{"compound": "orthorhombic HfMoNi", "space_group": "Imma", "system": "(001) biaxial strain, ε_∥ = -1.5%, ε_⊥ = 0", "method": "GGA-PBEsol", "mean distance to the nearest neighbour [Å]": 2.596, "shortest distance from Mo to its first shell of neighbours [Å]": 2.432, "longest distance from Mo to its first shell of neighbours [Å]": 2.552}
{"compound": "orthorhombic ordered Ge₀.₅Si₀.₅O₂", "space_group": "C222₁", "method": "GGA-PBEsol", "lattice constant a [Å]": 7.076, "lattice constant b [Å]": 7.080, "lattice constant c [Å]": 7.014, "density [g/cm³]": 3.114, "mean distance to the nearest neighbour [Å]": 1.649}
{"compound": "tetragonal La₂ZnVO₆", "space_group": "P4/mmm", "system": "in the unit cell of Nd₂ZnVO₆", "method": "GGA-PBEsol", "net magnetic moment [μB per atom]": 0.09}
{"compound": "CdI2-type magnesium iodide", "system": "+2.4% (0001) biaxial strain", "method": "vdW-DF2", "volume [Å³ per atom]": 37.4, "experiment": "unstrained MgI2 (P-3m1): volume 34.18 Å³/atom (150 K, diffraction)"}
{"compound": "trigonal TaWS₃Te", "space_group": "P3m1", "method": "PBE+D3(BJ)", "volume [Å³ per atom]": 19.6}
{"compound": "cubic Sc₃TiN₄", "space_group": "Pm-3m", "method": "GGA-PBE", "lattice constant a [Å]": 4.443, "density [g/cm³]": 4.521, "mean distance to the nearest neighbour [Å]": 2.222, "shortest distance from Sc to its first shell of neighbours [Å]": 2.222, "longest distance from Sc to its first shell of neighbours [Å]": 2.222}
{"compound": "NiCu2", "space_group": "Fm-3m", "method": "r²SCAN+rVV10", "formation energy [eV per atom]": 0.52}
{"compound": "tetragonal Li₄AsH", "space_group": "I4₁/a", "system": "uniaxially strained by -0.75% along [001]", "method": "PW91", "mean electron effective mass [electron masses]": 0.32}
{"compound": "orthorhombic Ga₆NP₅", "space_group": "C222", "system": "+2.4% (001) biaxial strain", "method": "GFN1-xTB (tight binding)", "volume [Å³ per atom]": 21.3}
{"compound": "orthorhombic ordered Ba₀.₅Sr₀.₅ZrO₃", "space_group": "Amm2", "method": "PW91", "hole mass (harmonic mean over directions) [m_e]": 1.296}
{"compound": "marcasite-type FeSe2", "space_group": "Pnnm", "system": "+2.4% uniaxial strain along [010]", "method": "GW (G₀W₀@PBE)", "remark": "doubtful: the k-points may have missed a band edge, or a crossing of bands", "computed band gap [eV]": 0.52, "experiment": "unstrained FeSe2 (Pnnm): band gap 0.9 eV"}
{"compound": "monoclinic ordered W₀.₂₅Mo₀.₇₅SSe", "space_group": "Pm", "system": "-1% (001) biaxial strain", "method": "PET-OMAD-S+D3(BJ) (machine-learned potential)", "energy relative to the unstrained cell [meV/atom]": 2.947, "mean in-plane stress, positive in tension [GPa]": -2.728}
{"compound": "InGaSc2N4", "space_group": "R3m", "method": "PET-OMAD-S (machine-learned potential)", "formation energy [eV per atom]": -0.98}
{"compound": "tetragonal ordered Hf₀.₅Ti₀.₅SiO₄", "space_group": "I-4m2", "system": "in the unit cell of HfSnSi₂O₈", "method": "GGA-PBEsol", "mean distance to the nearest neighbour [Å]": 1.722, "mean distance from the Ti site to its 8 nearest neighbours [Å]": 2.152}
{"compound": "rhombohedral ordered Ge₀.₅Si₂.₅N₄", "space_group": "R-3m", "method": "GLLB-SC", "computed smallest direct gap [eV]": 4.298}
{"compound": "cubic TiSiO₄ (titanium orthosilicate)", "space_group": "F-43m", "system": "under an applied pressure of 3 GPa", "method": "HSE", "computed band gap [eV]": 6.08}
{"compound": "tetragonal ScPb₂TaO₆", "space_group": "P4/mmm", "system": "initial symmetry P4/mmm", "method": "GGA-PBEsol", "remark": "doubtful", "hole mass (harmonic mean over directions) [m_e]": 0.476}
{"compound": "rhombohedral Mn₂Co₄GaSn", "space_group": "R-3m", "method": "r²SCAN", "density of states within about 0.2 eV of the Fermi level [states/eV per atom]": 0.510, "spin polarisation near the Fermi level [%]": 22.51, "largest spin moment on one atom [μB]": 3.104}
{"compound": "normal spinel magnesium orthotitanate", "method": "r²SCAN", "computed smallest direct gap [eV]": 5.003}
{"compound": "rhombohedral Zr₃N₂", "space_group": "R-3m", "method": "GGA-PBE", "density of states within about 0.2 eV of the Fermi level [states/eV per atom]": 0.534}
{"compound": "orthorhombic HCrO₂", "space_group": "Pnma", "method": "GGA-PBEsol", "net magnetic moment [μB per atom]": 0.75}
{"compound": "rhombohedral ordered Ga₀.₅In₀.₅As₀.₅Sb₀.₅", "space_group": "R3m", "system": "uniaxially strained by +4.5% along [0001]", "method": "SevenNet-0 (machine-learned potential)", "energy relative to the unstrained cell [meV/atom]": 10.16, "uniaxial stress, positive in tension [GPa]": 2.444}
{"compound": "2H delafossite copper gallium oxide", "method": "GGA-PBEsol", "static dielectric constant": 10.4}
{"compound": "rhombohedral MoCo", "space_group": "R-3m", "system": "-0.75% (0001) biaxial strain", "method": "EAM (force field)", "volume [Å³ per atom]": 13.9}
{"compound": "CuPt-ordered InGaSb2", "space_group": "R3m", "system": "at 1 GPa", "method": "PET-OMAD-S+D3(BJ) (machine-learned potential)", "lowest optical phonon at the zone centre (negative if imaginary) [cm⁻¹]": 31.94}
{"compound": "cubic ordered Sn₀.₃₇₅Si₀.₁₂₅Ge₀.₅", "space_group": "P-43m", "method": "GGA-PBEsol", "remark": "doubtful", "density of states within about 0.2 eV of the Fermi level [states/eV per atom]": 0.028}
{"compound": "BAl3As4", "space_group": "Amm2", "method": "MACE-MPA-0 (machine-learned potential)", "volume [Å³ per atom]": 21.1}
{"compound": "InGa2AlSe6", "space_group": "R3", "method": "PBE+D3(BJ)", "remark": "doubtful", "density of states within about 0.2 eV of the Fermi level [states/eV per atom]": 0.014}
{"compound": "hexagonal MnS (manganese(II) sulfide)", "space_group": "P6₃/mmc", "system": "uniaxially strained by -2.4% along [0001]", "method": "GGA-PBE", "mean transverse strain [%]": 0.534}
{"compound": "Pd3Au3Sn2", "space_group": "Pmm2", "system": "at 12 GPa", "method": "GGA-PBEsol", "volume [Å³ per atom]": 15.9}
{"compound": "Sc2InGa3N6", "space_group": "Pm", "system": "+1.5% biaxial strain in the (010) plane", "method": "GGA-PBEsol", "energy relative to the unstrained cell [meV/atom]": 6.243, "mean in-plane stress, positive in tension [GPa]": 6.311}
{"compound": "orthorhombic Ga₃PAsSb", "space_group": "Imm2", "method": "HSE", "computed smallest direct gap [eV]": 1.261}